- RuOsSi4 (Cmce), gap: HSE06, wavelength: 589, thickness: 500: r2SCAN with independent particles and HSE06's gap, at long wavelengths n(0) (IPA) 3.96, long-wavelength birefringence in the independent-particle approximation 0.135
- Rb$_{3}$BiS$_{3}$ (#198): DFT-r2SCAN magnetic moment 0.0 μB per atom
- PaAl3 (Pm-3m): DFT-r2SCAN mean energy for a set of vacant lattice sites 1.81 eV
- Na6O2IBr (Fm-3m): r2SCAN+rVV10 density 3.28 g/cm³, energy relative to competing phases 4 meV per atom, energy of cohesion 3.05 eV atom⁻¹
- Ga$_{7}$TcSi$_{8}$O$_{28}$ (#1): DFT-r2SCAN (remark: the magnetic order is undecided) highest magnetic moment on any atom 1.11 μ_B, magnetization 0.05 T, energy change from FM to the most stable non-FM ordering 0.0 meV per magnetic atom
- AgAuScInO₄ (#160): the study of doping limits (r2SCAN+rVV10, against HSE06's band edges) p-type Fermi-level pinning energy above the valence-band maximum -0.78 eV, n-type dopability limit below the conduction-band minimum (CBM) 0.22 eV
- TaMo$_{2}$N$_{4}$ (#51): DFT-r2SCAN magnetic moment 0.0 μB per atom
- Si$_{4}$O$_{8}$Se (#1): DFT-r2SCAN density 2.59 g/cm³, energy relative to competing phases 16 meV per atom, energy of cohesion 6.15 eV atom⁻¹
- Cd$_{3}$(CO$_{3}$)$_{2}$ (#167), (01$\bar{1}$8) slab: DFT-r2SCAN (remark: perhaps lowered by a distortion) surface formation energy 0.2 J m⁻²
- antiperovskite Ca$_{3}$SbN, (211) slab: DFT-r2SCAN surface formation energy 1.1 J m⁻²
- MgB$_{4}$ (#62), (210) slab: DFT-r2SCAN ionisation energy 4.3 eV
- CaTe (#194): DFT-HSE06 calculated smallest valence-to-conduction band separation at the same k-point 3.16 eV, calculated E$_{g}$ (with SOC) 2.71 eV [measured: CaTe (Fm-3m): optical gap 4.1 eV]
- CaDy$_{2}$Se$_{4}$ (#10): DFT-HSE06 (remark: without spin-orbit coupling) hole Fermi surface complexity factor (HSE06) 1.3, smallest eigenvalue of the HSE06 hole effective mass tensor 0.60 m₀, m$_{h}$* in the heaviest direction (HSE06) 1.10 m₀, minimum same-k energy spacing between the topmost valence band and the next near the valence band maximum in HSE06 0.03 eV, assured N$_{v}$*K* for holes (HSE06) 1.3, assured valence-band density of states effective mass at the HSE06 level 1.00 m₀
- NaInSi2P4 (I-4), Al on Si's site: r2SCAN, against HSE06's band edges donor ionisation energy (E$_{C}$ − E$_{D}$) 0.64 eV, acceptor CTL w.r.t. VBM 1.00 eV, ionisation energy of the defect's deepest level with respect to the closer band edge 0.64 eV, defect-related photoluminescence (PL) peak energy 0.92 eV, classical carrier capture barrier ΔE$_{b}$ 1.36 eV
- HfZrO$_{4}$ (#115): DFT-r2SCAN ΔH$_{f}$ -3.8 eV atom⁻¹
- Sc$_{2}$V$_{3}$O$_{6}$ (#12): DFT-HSE06 calculated smallest valence-to-conduction band separation at the same k-point 2.47 eV, density 4.70 g/cm³, energy relative to competing phases 36 meV per atom